First-principles data

Zr2Ti2CN3 in R3m
functional: r2SCAN meta-GGA
volume: 11 Å³/atom

TaPtS2Se2 in P2/m, at 8 GPa
functional: rev-vdW-DF2
volume: 18 Å³/atom

Mg4CrSTe4 in I-4
functional: r2SCAN meta-GGA
volume: 31 Å³/atom

CB4Cl6O in R3m, under 0.5 GPa pressure
functional: HSE06+D3
volume: 22 Å³/atom
lab value: CB4Cl6O (R3m) at ambient pressure: volume = 22.69 Å³/atom (292 K, diffraction)

La4Ni8AgAuSb6 in I-42m
functional: r2SCAN meta-GGA
volume: 20 Å³/atom

Ba4N4ClF in C2
functional: SevenNet-l3i5 (machine-learned potential)
volume: 24 Å³/atom

cubic PuAl3
functional: r2SCAN meta-GGA
remark: not the ground state
volume: 19 Å³/atom

Hf2InTe4 in P2/m, +2% uniaxial strain along [010]
functional: HSE06 hybrid DFT
volume: 34 Å³/atom

Cu2HfSSe2 in C2/m, -2.4% uniaxial strain along [010]
functional: r2SCAN meta-GGA
volume: 20 Å³/atom

Cd7Al3 in C2/m
functional: DFT (PBEsol)
volume: 20 Å³/atom

Pd2B in I4/mcm
functional: mBEEF
volume: 12 Å³/atom
lab value: Pd2B (Pnnm): volume = 12.47 Å³/atom (diffraction)

C10H9NO2 in P21, at 1 GPa
functional: r²SCAN+D3(BJ)
volume: 9 Å³/atom
lab value: C10H9NO2 (P21) at ambient pressure: volume = 9.85 Å³/atom (294 K, diffraction)

C2H2N2S2 in Pbca
functional: HSE06+D3(BJ)
volume: 14 Å³/atom
lab value: volume = 14.53 Å³/atom (296 K, diffraction)

AuCuBr6 in R-3, biaxial ε_∥ = -3%, (0001) plane
functional: r2SCAN meta-GGA
volume: 26 Å³/atom

Mg2AgGaSeS3 in Cm
functional: DFT (PBEsol)
volume: 23 Å³/atom

Zr2NiSbP in P63/mmc, +1.2% biaxial strain in the (0001) plane
functional: r2SCAN meta-GGA
volume: 19 Å³/atom

Si (elemental silicon) in C2/m, biaxial ε_∥ = +1.2%, (010) plane
functional: PET-MAD-S 1.6 (machine-learned potential)
volume: 21 Å³/atom
lab value: unstrained Si (Fd-3m): volume = 20.02 Å³/atom (300 K, diffraction)

CaCuAs in P4/nmm
functional: DFT (PBEsol)
volume: 19 Å³/atom

NiCu5 in Cmmm, under 2.5 GPa pressure
functional: PET-OMAD-S (machine-learned potential)
volume: 11 Å³/atom

Zr2FeN in P63/mmc
functional: DFT-LDA
volume: 14 Å³/atom

C14H12N2Se4 in P-1
functional: rVV10
volume: 11 Å³/atom

cubic perovskite SrFeO3 in Pm-3m, -1% biaxial strain in the (001) plane
functional: PET-OMat-S (machine-learned potential)
volume: 12 Å³/atom

Sc2AgZn in Pmma, +0.5% biaxial strain in the (001) plane
functional: MACE-MPA-0 (machine-learned potential)
volume: 20 Å³/atom

La2Au2AlInGa4 in Pmm2
functional: WC
volume: 21 Å³/atom

C4H11NO2 in P21/c, under 3 GPa pressure
functional: CHGNet 0.3.0+D3(BJ) (machine-learned potential)
volume: 6 Å³/atom
lab value: C4H11NO2 (P21/c) at ambient pressure: volume = 7.95 Å³/atom (200 K, diffraction)

Au5Zn4Ge in P4/mmm, under 16 GPa pressure
functional: HISS
volume: 15 Å³/atom

Sc3SbTe2 in C2/m, Immm order
functional: r2SCAN meta-GGA
volume: 26 Å³/atom

TiNb2MoS8 in Imm2, under 1 GPa pressure
functional: r²SCAN+D3(BJ)
volume: 19 Å³/atom

Sr4Ca2SnGeS8 in C2/m
functional: DFT (PBEsol)
volume: 24 Å³/atom

AgGaTe2 (silver gallium ditelluride) in I-42d, +1% uniaxial deformation along [110]
functional: DFT (PBEsol)
volume: 30 Å³/atom
lab value: unstrained AgGaTe2 (I-42d): volume = 29.51 Å³/atom (diffraction)

MgVI4 in C2/m, parallel spin configuration
functional: rev-vdW-DF2
volume: 33 Å³/atom

Mg2CuAlSe4 in I-4, under 6 GPa pressure
functional: HSE06 hybrid DFT
volume: 22 Å³/atom